DFT results

Crystal	Space group	System	measured	Functional	Remark	Volume [Å³ per atom]
HgPbSn2Te4	P2/m	-	-	r2SCAN+SOC	-	31.8
Ti2In	Cmcm	(001) in-plane biaxial strain of -1.5%	-	r2SCAN+SOC	-	18.0
BN	Fm-3m	-	BN (F-43m): volume = 5.91 Å³/atom (diffraction)	AFQMC	-	5.3
AuAgIn2	Pm	-	-	HSE06	-	21.2
PdSeO4	C2/c	-	-	PBEsol	-	15.8
HfCl2	R3m	-	-	optB88-vdW	-	20.8
VPd	P4/mmm	-	-	r2SCAN	-	13.9
Mg3Ir2RhGa3	P-62m	-	-	HSE06	-	15.5
CoPt3O6	Cmmm	under an applied pressure of 2 GPa	-	LDA+U	not the ground state	10.7
K2ScSbTe3S	Pm	-	-	SevenNet-0+D3(BJ) (machine-learned potential)	-	31.0
CuAl4Si	I4_1/amd	-	-	r2SCAN	-	16.8
BaMg2SeS2	Immm	-1.5% strain applied along the [001] axis	-	optB88-vdW	-	24.7
Ca2Sb2O7	P-1	-	Ca2Sb2O7 (Fd-3m): volume = 12.27 Å³/atom (diffraction)	PBEsol	-	14.8
InGaAl2N4	R3m	-	-	LDA	-	11.6
AgCuAl2	Cmme	-	-	r2SCAN	-	14.8
TiW2Pt	Ama2	-	-	LDA	-	15.2